Computed values

CuBiSeO (P4/nmm), 2.5 GPa by r2SCAN meta-GGA => lattice constant a 3.897 Å, lattice constant c 8.890 Å, density 9.041 g/cm³, mean distance to the nearest neighbour 2.403 Å, shortest distance from Bi to its first shell of neighbours 2.319 Å, longest distance from Bi to its first shell of neighbours 2.319 Å [experimental value: CuBiSeO (P4/nmm) at ambient pressure: density = 8.9 g/cm³ (298 K, theoretical density from unit cell); CuBiSeO (tetragonal layered, LaFeAsO-type, P4/nmm) at ambient pressure: a = 3.928, c = 8.931 Å (298 K, powder XRD)]
Rb4Si2GeCS2 (Cm), under uniaxial strain of +2.4% in the [100] direction by GLLB-SC => calculated smallest direct gap 2.721 eV
ZrInCN (P4/mmm) by DFT (PBE) => calculated band gap 0.00 eV
Ni3CoSi8 (C2/m), shear strain of +3.6% between the [010] and [100] directions by DFT-LDA => calculated band gap 0.00 eV